Computed values

According to SevenNet-0+D3(BJ) (machine-learned potential), wurtzite cadmium(II) selenide (+1.5% biaxial strain in the (0001) plane) has a volume per atom of 29.2 Å³/atom. When unstrained CdSe (P63mc) is measured, the volume is 28.05 Å³/atom (diffraction).

According to r²SCAN, Ti3VSi2Ge2 in Pm, #6 (-2.4% biaxial strain in the (010) plane) has a volume per atom of 14.5 Å³/atom.

According to PBE, SrRuO3 in I4/mcm has a DOS within ~0.2 eV of EF of 0.443 states/eV per atom, a spin polarisation of the electronic states near the Fermi level of -34.43 % and a largest atomic spin magnetic moment of 1.007 μB. Measurements on SrRuO3 (Pnma) find an ordered moment of 1.4 μB (for Ru, neutron powder diffraction).

At the HSE06 level, Al4GaBN6 in P3m1, #156 shows a calculated minimum vertical band gap of 4.774 eV.